Ni2PdSb [Pmmn] by r²SCAN → average atomic basin volume of nickel from Bader analysis 11.3 Å^3, average atomic basin volume of palladium from Bader analysis 15.5 Å^3, average atomic basin volume of antimony from Bader analysis 17.1 Å^3
Cr2ScYO6 [R3, #146] by r²SCAN+U → average Bader charge of Y 2.23 e, average Bader charge of Sc 2.10 e, average Bader charge of Cr 1.86 e, average Bader charge of O -1.34 e
Ga2Au2Ca5 [Cmce, #64] by r²SCAN → density of states at the Fermi level with spin-orbit coupling 0.66 per eV per atom
FrYSe2O8 [P-3, #147] by r²SCAN shifted to the HSE06 gap → refractive index at 589 nm (E ⊥ c) 1.63, index of refraction along c at a wavelength of 589 nm 1.64
Ba3CaTe4 [Cmmm] by r²SCAN+rVV10 → rigidity modulus 19.8 GPa, E 49.9 GPa, Poisson ratio 0.26, density ρ 4.95 g/cc, K 34.2 GPa, AU 1.3
Pd4B [I4_1/amd, #141] by r²SCAN → ρλ figure of merit along the worst transport axis 12.8 ×10⁻¹⁶ Ω m²
Na2S2O5 [P2_1/c, #14] by HSE → theoretical band gap 4.89 eV
RbMn2Br6 [C2/m] by r²SCAN+U+rVV10 → effective electron mass along a* 15 m_e
PSe [C2/m] by r²SCAN+rVV10 → P 3p PDOS per atom integrated over occupied states 3.1, Se 4p PDOS per atom integrated over occupied states 4.2, centroid of the occupied Se 4p PDOS (E_VBM = 0) -3.47 eV
scheelite YLiF4 by r²SCAN → elastic stiffness constant C11 126 GPa, elastic stiffness constant C12 57.2 GPa, elastic stiffness constant C13 64.9 GPa, elastic stiffness constant C33 171 GPa, elastic stiffness constant C44 40.9 GPa, elastic stiffness constant C66 23.5 GPa; vs measured: C11 121 GPa (single crystal), C12 60.9 GPa (single crystal), C13 52.6 GPa (ultrasonic), C33 156 GPa (ultrasonic), C44 40.9 GPa (tetragonal, single crystal, 298 K), C66 17.7 GPa (tetragonal, single crystal, 298 K)
Ce2SeCl2 [R-3m, #166] by r²SCAN+rVV10 → principal EFG component Vzz at the Se site 1.33 ×10²¹ V/m², Se quadrupolar asymmetry parameter ηQ 0.20, principal EFG component Vzz at the Cl site -1.42 ×10²¹ V/m², Cl quadrupolar asymmetry parameter ηQ 0.01, magnitude of the Cl quadrupole coupling constant 2.81 MHz, highest NQR transition frequency for Cl 1.41 MHz
FeCuSn4 [I4/mcm] by r²SCAN → principal EFG component Vzz at the Sn site 7.65 ×10²¹ V/m², Sn quadrupolar asymmetry parameter ηQ 0.94